First-principles data

r2SCAN run on manganese rhodium telluride (MnRhTe), thin (110)-oriented layer, thickness t ≈ 11 Å (ordered-cell indices), Fe substitution at the outermost Mn sites finished: WF = 4.32 eV
r2SCAN run on Mo-Al compound Mo₃Al₈ (No. 12), gallium substituting for aluminum (site 4 of 4), on 1 of 24 sublattice sites finished: ΔE_sub = 0.24 eV
HSE06 run on Ba-Zn-Ga compound Ba₅Zn₄Ga (No. 123) (remark: doubtful: it includes the strain energy of another functional's geometry) finished: enthalpy of formation = -0.18 eV/atom
r2SCAN run on BiInO3 (Pna21), (010) surface, 5.6 Å film finished: CBM depth below vacuum = 2.39 eV
r2SCAN run on HfTa2TiSe8, P substituting for Se (site 1 of 8) in a sheet, 1 in 32 (remark: doubtful: the cells may differ in a second way, such as a distortion that only some of them made, so their differences needn't come from the stated change) finished: WF = 5.23 eV
PBEsol run on CeAl (Cmcm), (110) surface, 20.2 Å film finished: magnetic moment per atom = 0.38 μB/atom
PBEsol run on Co-Ga compound Co₇Ga₃ (No. 12) finished: mean atomic volume = 11.1 A^3/atom
r2SCAN+SOC run on Sr-Ca-Pd compound SrCa₂Pd₂ (No. 127) finished: enthalpy of formation = -0.53 eV/atom
PBEsol run on TiCuGeSi (No. 129) finished: density of states within about 0.2 eV of the Fermi energy = 0.503 states/eV per atom
r2SCAN run on Cu₄Al₄S₄TeSe₃ (No. 6) finished: mean atomic volume = 20.6 A^3/atom
rSCAN run on copper silver oxide (Cu₃AgO₄) (No. 47) finished: density of states within about 0.4 eV of the Fermi energy = 0.522 states/eV per atom
PET-OMAD-S (machine-learned potential) run on LiTlSe2 (I-42d), (110) surface, 8.4 Å film finished: surface energy = 0.35 J/m^2
PET-OMat-S (machine-learned potential) run on Sc₅AsSe₄ (No. 71), neutral missing selenium atom (site 1 of 2), 30-atom supercell, elemental reference states finished: E_f = 3.60 eV
DD-RSH-CAM run on Na2Te3Mo3O16 (C2) finished: theoretical widest gap in the density of states around E_F = 4.874 eV, theoretical HOMO-LUMO gap = 4.874 eV; vs experiment: band gap = 2.95 eV
PET-MAD-S 1.6 (machine-learned potential) run on Ta-Nb-Cd compound TaNb₂Cd₂ (No. 139) finished: energy relative to the composition-weighted average of Ta₃Cd₂ and Nb₃Cd₂ in their I4/mmm forms = -7.038 meV atom⁻¹
LDA run on cubic perovskite BaNbO₃ finished: density of states within about 0.4 eV of the Fermi energy = 0.245 states/eV per atom